DFT results

[HSE06+D3] CH3Cl in Cmc2_1, No. 36, at a pressure of 1.5 GPa: volume = 10.7 Å³/atom
[r2SCAN] CsKNa2Te2 in P4mm, No. 99: volume = 38.2 Å³/atom
[HSE06] BaHO2V in P4/mmm, No. 123: volume = 12.5 Å³/atom
[PET-OMAD-S+D3(BJ) (machine-learned potential)] CdHg2In3S3Sb3 in Cm, No. 8: volume = 29.0 Å³/atom
[HSEsol] CaGa2NiPt in I-4m2, No. 119: volume = 17.1 Å³/atom
[HSE06] Au2LaSi2 in I4/mmm, No. 139: volume = 19.5 Å³/atom; vs observed: volume = 19.15 Å³/atom (diffraction)
[PBEsol] MgSiF6 in Fm-3m: volume = 12.4 Å³/atom
[rVV10] GeS4Sb2 in R-3m, No. 166, -3% isotropic strain within the (0001) plane: volume = 23.2 Å³/atom